We ran r²SCAN on Pd3Pb2Te in Cmcm and found that its net magnetization is 0.0 μ_B/atom. We ran r2SCAN+rVV10 on Zn₃(AsO₄)₂ (zinc arsenate) in P2₁/c and found that its bulk elastic modulus is 77 GPa. We ran r2SCAN (on a learned potential's structures, which DFT didn't relax again where its forces were small, with any size correction from that potential's own relaxations) on Ba₄Hf₃O₁₀ in I4/mmm (ion: H, by: interstitial, directions: 3) (remark: here with no correction for the supercell's size) and found that its 3D percolation barrier for interstitial H migration is 1.371 eV. When NaBaGe in Cmcm is calculated with LDA, the net magnetization is 0.0 μ_B/atom. We ran r2SCAN+rVV10, averaged at 300 K on alpha-gallium nitride and found that its average hole effective mass is 1.50 m_e. As measured, it has a hole mass of 0.8 m_e (hexagonal, 300 K). When the (42-1) surface of Gd2MoO6 in C2/c is calculated with r2SCAN+U, the γ_surf is 0.8 J/m2. When Sr2Rh3Sn in R-3m is calculated with r²SCAN, the E_form is -0.5 eV/atom. We ran r2SCAN+rVV10 on Co2ZnB in C2/m and found that its net magnetization is 0.0 μ_B/atom. We ran r²SCAN on CaV2O4 in I41/a and found that its mean atomic volume is 11 Å3/atom. When CaV2O4 (Pnma) is measured, the volume is 10.54 Å³/atom (diffraction). When Cr3C2 in Cmcm (no spin) is calculated with r²SCAN, the mass density is 6.78 g/cm^3, the E_coh is 5.08 eV/atom and the electronic DOS g(E_F) is 0.637 per eV per atom. Experiment gives Cr3C2 (orthorhombic, Pnma) a density of 6.68 g/cm³ (X-ray density) and a cohesive energy of 5.67 eV per atom (atomization energy from thermochemical data at 298 K). We ran r2SCAN+rVV10 on Zr₂NiAl₃ in R3̄m and found that its E_form is -0.6 eV/atom. When B3 beryllium selenide is calculated with a search for surface states (r2SCAN), the computed band gap narrowing due to unoccupied surface states is 0.29 eV, the computed energy by which filled surface states extend into the bandgap is 0.00 eV and the computed total in-gap energy width of surface states is 0.29 eV. When La₅Sb₄Br in Immm is calculated with r2SCAN+rVV10, the E_form is -1.6 eV/atom. We ran r²SCAN on Ba₃PdAs₂ in Pnma and found that its mean atomic volume is 32 Å3/atom. When TlSc₄S₃ in P6₃/mmc is calculated with r²SCAN, the relative area of the {0001} form in the equilibrium morphology is 1.1 %. We ran r2SCAN+rVV10 on InAs (indium arsenide) in P4/nmm and found that its computed band gap E_g is 0.0 eV. Experiment gives InAs (F-43m) a band gap of 0.36 eV.